cubic boron nitride, -2% strain applied along the [110] axis by non-SCC DFTB (tight binding) -> energy relative to the unstrained cell 5.613 meV/atom, uniaxial stress, positive in tension -14.62 GPa
CsCl-type MgPd (space group Pm-3m) by optB86b-vdW -> volume 15.7 Å³/atom [measured: volume = 15.19 Å³/atom (diffraction)]
rhombohedral lanthanum aluminium oxide (space group #167), at 1.5 gigapascals by HSE06@PBE -> calculated smallest direct gap 5.955 eV [measured: LaAlO3 (R-3c) at ambient pressure: band gap = 5.6 eV (single crystal, optical measurement)]
rhombohedral NaNCO (space group #160), biaxially strained by +1.5% in the (0001) plane by WC -> calculated band gap 4.52 eV
Ga2ScN3 (space group I-4m2), on the lattice of Ga2AlN3 by PBEsol -> electron effective mass 0.29 m_e
tetragonal Al₃Ag (space group #123) by MACE-MPA-0 (machine-learned potential) -> formation energy -0.02 eV/atom
hawleyite (cadmium monosulfide), biaxially strained by -1% in the (111) plane by revPBE+D3(BJ) -> energy relative to the unstrained cell 1.517 meV/atom, mean in-plane stress, positive in tension -0.897 GPa
PtPb (space group P63/mmc) by LDA -> volume 21.7 Å³/atom [measured: volume = 21.49 Å³/atom (diffraction)]
cubic Ag₃Pd (space group #221) by r2SCAN -> calculated band gap 0.00 eV
3C-carborundum (space group #216) by RPBE -> electron effective mass 0.29 m_e [measured: electron mass = 0.31 m_e (zincblende)]
tetragonal BeZn₂Se₃ (space group #119) by PET-OMAD-S (machine-learned potential) -> formation energy -0.70 eV/atom
rocksalt calcium monotelluride by HSE06 -> calculated band gap 2.24 eV [measured: optical gap = 4.1 eV]
cubic strontium difluoride (space group #225), at 15 gigapascals by PBEsol -> volume 13.7 Å³/atom [measured: SrF2 (Fm-3m) at ambient pressure: volume = 16.26 Å³/atom (diffraction)]
tetragonal TaNbWC₃ (space group #107) by PET-OMAD-S (machine-learned potential) -> elastic constant C44 101.9 GPa, Poisson's ratio (Hill average) 0.300, longitudinal speed of sound in a polycrystal 6.289 km/s, transverse speed of sound in a polycrystal 3.360 km/s, elastic Debye temperature 506.3 K
hcp Zn (space group P63/mmc), at 8 GPa by PBEsol -> change in volume -7.874 %
rocksalt yttrium monosulphide by PBE -> density of states within about 0.2 eV of the Fermi level 0.442 states/eV per atom, mean Fermi velocity 8.992 10⁵ m/s, shear modulus (Hill average) 44.55 GPa, Young's modulus (Hill average) 115.9 GPa, elastic constant C11 238.0 GPa, elastic constant C12 26.13 GPa [measured: shear modulus = 48.88 GPa (single crystal, isotropic average of ultrasonic single-crystal elastic constants), Young's modulus = 125.5 GPa (single crystal, isotropic average of ultrasonic single-crystal elastic constants), C11 = 250 GPa, C12 = 20 GPa]
rock-salt TiN (space group Fm-3m) by LDA -> volume 9.1 Å³/atom [measured: volume = 9.51 Å³/atom (diffraction)]
gallium mononitride, biaxially strained by -2.25% in the (0001) plane by PBEsol+D3 -> volume 11.3 Å³/atom [measured: unstrained GaN (P63mc): volume = 11.52 Å³/atom (diffraction)]
fluorite cadmium difluoride (space group #225) by PET-OMAD-S (machine-learned potential) (remark: without LO-TO splitting) -> highest zone-center phonon 301 cm-1 [measured: highest zone-centre phonon = 315 cm⁻¹ (300 K, Raman scattering)]
hcp titanium, at 15 gigapascals by PBEsol (remark: without LO-TO splitting) -> highest zone-center phonon 259 cm-1
hexagonal TiTaCu₂ (space group #187) by r2SCAN+SOC (remark: doubtful: it includes the strain energy of another functional's geometry) -> formation energy 0.23 eV/atom
KNa3H4 (space group Pm-3m) by PBE -> volume 16.8 Å³/atom
common salt by PBEsol (remark: without LO-TO splitting) -> highest zone-center phonon 167 cm-1 [measured: NaCl (Fm-3m): highest zone-centre phonon = 164 cm⁻¹ (film, far-infrared transmission)]
rhombohedral magnesium germanium nitride (space group #160), biaxially strained by -1.5% in the (0001) plane by PET-MAD-S 1.6 (machine-learned potential) -> volume 11.7 Å³/atom